When Mo2Ge [P-31m] is calculated with DFT-LDA (remark: doubtful: it relaxed to a cell whose proportions differ from the given one's by over 8%), the E_form is 0.39 eV/atom. We ran DFT (PBEsol) on Rb2H2S [C2/c] and found that its Debye temperature derived from elastic moduli is 189.1 K. When CaMgVI6 [P312] is calculated with PBEsol+DMFT, the max. long-lived d moment (PM state) is 3.015 Bohr magnetons and the max. d-shell μ_inst is 3.099 Bohr magnetons. When Ti2PdAu3 [P4mm] is calculated with OFR2, the density of states N(E) averaged over approximately E_F ± 0.2 eV is 0.534 states/eV per atom. When Cd4MgHgSe5Te [Cm] is calculated with WC, the m_e* is 0.04 m_0. When PbSiO3 [Pm-3m] is calculated with B3PW91, the atomic volume is 10.2 Å³ per atom. Experiment gives PbSiO3 (P2/c) a volume of 14.79 Å³/atom (diffraction). We ran DFT (PBEsol) on Cu3Sn [Immm] and found that its atomic volume is 13.8 Å³ per atom. Experimentally, Cu3Sn (Cmcm) has a volume of 14.27 Å³/atom (293 K, diffraction). We ran DFT (r2SCAN) on CsIn4Br5 [I4/m] (on the lattice of CsIn4I5) and found that its lowest ω_opt(Γ) (< 0 if imaginary) is -39.50 cm^-1, its orientationally averaged electronic relative permittivity ε_r,∞ is 3.620 and its orientationally averaged refractive index in the long-wavelength limit is 1.903. When K2TlInCl8 [I-4] (P = 3 GPa) is calculated with DFT (PBEsol), the atomic volume is 25.9 Å³ per atom. We ran rSCAN on LiYS2 [R3m] and found that its calculated bandgap is 2.44 eV. We ran DFT (r2SCAN) on CsLuRuH6 [F-43m] and found that its lowest ω_opt(Γ) (< 0 if imaginary) is -288.8 cm^-1, its orientationally averaged electronic relative permittivity ε_r,∞ is 5.186, its orientationally averaged refractive index in the long-wavelength limit is 2.277 and its birefringence Δn (n_e − n_o) is 0.000. We ran MN15 on AlB4N5 [Imm2] (P = 12 GPa) and found that its calculated bandgap is 6.40 eV. We ran DFT (r2SCAN) on Ca4PCl5 [C2/m] (-2% uniaxial strain along [100]) and found that its a-axis lattice constant is 17.14 Å, its cell length b is 4.116 Å, its cell parameter along the c axis is 7.987 Å, its crystallographic density D_x is 2.253 g/cm3, its nearest-neighbor distance averaged over all atoms is 2.767 Å and its shortest Ca nearest-neighbour distance is 2.724 Å. When MgZrPtAg [F-43m] is calculated with mBEEF, the atomic volume is 17.7 Å³ per atom. When HfGe [P63/mmc] is calculated with DFT (r2SCAN) (remark: doubtful), the ħω_p,ab is 2.470 eV. We ran hybrid DFT (HSE06) on TiCu2Si [F-43m] and found that its lowest ω_opt(Γ) (< 0 if imaginary) is 167.0 cm^-1.